Simulation summary

rev-vdW-DF2 run on LiAuTaI6 in R3 finished: density ρ = 6.348 g/cm^3, avg. NN distance rNN = 2.748 Å, unit-cell parameter a = 7.246 Å, unit cell dimension c = 19.78 Å, average distance from the I site to its first coordination shell = 2.839 Å
PBE run on BaPbP in P-6m2 finished: atomic volume = 33 Å³ per atom
PBEsol run on MnTe in P63/mmc finished: atomic volume = 21 Å³ per atom; vs measured: MnTe (Fm-3m): volume = 26.73 Å³/atom (diffraction)
r2SCAN+D3(BJ) run on monoclinic NbTe2, (001) in-plane biaxial strain of +0.8% finished: longest Te bond length in the first coordination shell = 2.911 Å, ε⊥ (normal to the (001) plane) = -0.321 %
PBE+D3(BJ) run on NbWS4 in P-6m2 finished: unit-cell parameter a = 3.225 Å, unit cell dimension c = 11.99 Å, density ρ = 6.229 g/cm^3, avg. NN distance rNN = 2.435 Å
GFN1-xTB (tight binding) run on 1T-PtS2, (0001) in-plane biaxial strain of -1.2% finished: min. optical phonon freq. at Γ (imag. as negative) = -285.8 1/cm
r2SCAN run on Cu6SbAsSe8 in Amm2, (001) biaxial strain, ε∥ = +1.5%, ε⊥ = 0 finished: avg. NN distance rNN = 2.431 Å, smallest first-neighbour distance of arsenic = 2.499 Å, longest As bond length in the first coordination shell = 2.509 Å
rSCAN run on K3Sb in P63/mmc finished: calculated minimum direct energy gap = 0.713 eV; vs measured: band gap = 1.1 eV (hexagonal, Na3As type, n-type)